formula	space group	system	method	remark	maximum zone-center phonon frequency (no LO-TO splitting) [cm⁻¹]	measured
kesterite-type SnCu2MgSe4	-	+4.5% shear strain between [110] and [001]	r²SCAN	without LO-TO splitting	286	-
Cu2PbTe3	Imm2	on the lattice of Cu2SnTe3	GGA-PBEsol	without LO-TO splitting	200	-
Mg2C3	Pnnm	-	r²SCAN	without LO-TO splitting	1753	-
monoclinic ordered AlP0.625Sb0.375	Pm	+1.5% biaxial strain in the (010) plane	HSE	without LO-TO splitting	442	-
Ga4BAs5	R3m	-0.5% uniaxial strain along [11-20]	GGA-PBEsol	without LO-TO splitting	616	-
In4N2PAs	I-4	-	vdW-DF2	without LO-TO splitting	424	-
tetragonal ZnGa2In	P4/mmm	-	HSE	doubtful: it relaxed to a cell whose proportions differ from the given one's by over 8%; without LO-TO splitting	156	-
BaAlGaTe4	P-42m	-	r²SCAN	without LO-TO splitting	331	-
tetragonal Sn2PtSrSi	I4mm	on the lattice of BaPtSn2Si	PET-OMat-S (machine-learned potential)	without LO-TO splitting	327	-
trigonal Zr2HfC3	P3m1	-	SevenNet-l3i5 (machine-learned potential)	without LO-TO splitting	571	-
tetragonal ordered Sr0.5Ca0.5La2InN	I4/mmm	-	CHGNet 0.3.0 (machine-learned potential)	without LO-TO splitting	246	-
hexagonal Ni2Pt3Ba	P6/mmm	-	GGA-PBEsol	without LO-TO splitting	267	-
orthorhombic SrO4Br2	Ccce	on the lattice of SrO4Cl2	vdW-DF-cx	doubtful: it relaxed to a cell whose proportions differ from the given one's by over 8%; without LO-TO splitting	690	-
InSb-IV	Cmcm	-	PET-OMat-S (machine-learned potential)	without LO-TO splitting	141	InSb (zincblende, F-43m): highest zone-centre phonon = 179.6 cm⁻¹ (300 K, polarized micro-Raman)
tetragonal Cu2BaO2	I41/amd	+2.25% shear strain between [001] and [100]	r²SCAN+D3(BJ)	without LO-TO splitting	617	-
monoclinic ZrCu2Sr2Se5	C2/m	-	MACE-MPA-0 (machine-learned potential)	without LO-TO splitting	189	-
tetragonal PbTe2	I4/mcm	-	GFN1-xTB (tight binding)	without LO-TO splitting	224	-
trigonal Al2Mg2S2Se3	P-3m1	-4.5% uniaxial strain along [1-100]	vdW-DF-C09	without LO-TO splitting	567	-
tetragonal ordered Sc0.625Al0.375N	P4mm	-	PET-MAD-S 1.6 (machine-learned potential)	without LO-TO splitting	798	-
Zn3Si	Pmm2	-	PET-MAD-S 1.6 (machine-learned potential)	without LO-TO splitting	258	-
stannite-type SnMnCu2Se4	-	-1% biaxial strain in the (001) plane	GGA-PBEsol	without LO-TO splitting	242	-
tetragonal Al2ZrGe	I4/mmm	-	GGA-PBEsol	without LO-TO splitting	318	-
tetragonal Ba2HFCl2	P-4m2	-	r²SCAN	without LO-TO splitting	845	-
β-InSe	P63/mmc	+2% uniaxial strain along [1-100]	HSE06+D3	without LO-TO splitting	227	unstrained InSe (P63/mmc): highest zone-centre phonon = 227 cm⁻¹ (micro-Raman at room temperature)
hexagonal Cu5Pt	P-62m	-	GGA-PBEsol	without LO-TO splitting	246	-
rhombohedral Sc3As2	R-3m	-	LDA	without LO-TO splitting	273	-
trigonal Nb4CSb2P	P-3m1	-	GGA-PBEsol	without LO-TO splitting	575	-
In5Ga2Sb3As4	R3m	-3.6% uniaxial strain along [0001]	CHGNet 0.3.0 (machine-learned potential)	without LO-TO splitting	171	-
rhombohedral Hf2BTe	R-3m	-	PET-OMat-S (machine-learned potential)	without LO-TO splitting	530	-
rhombohedral Sn2ScLiO6	R3	-	PET-OMat-S (machine-learned potential)	without LO-TO splitting	647	-
cubic ordered Cd0.25Hg0.75S	P-43m	-	r²SCAN	without LO-TO splitting	279	-
GeSiO4	Cmmm	-	r²SCAN	without LO-TO splitting	906	-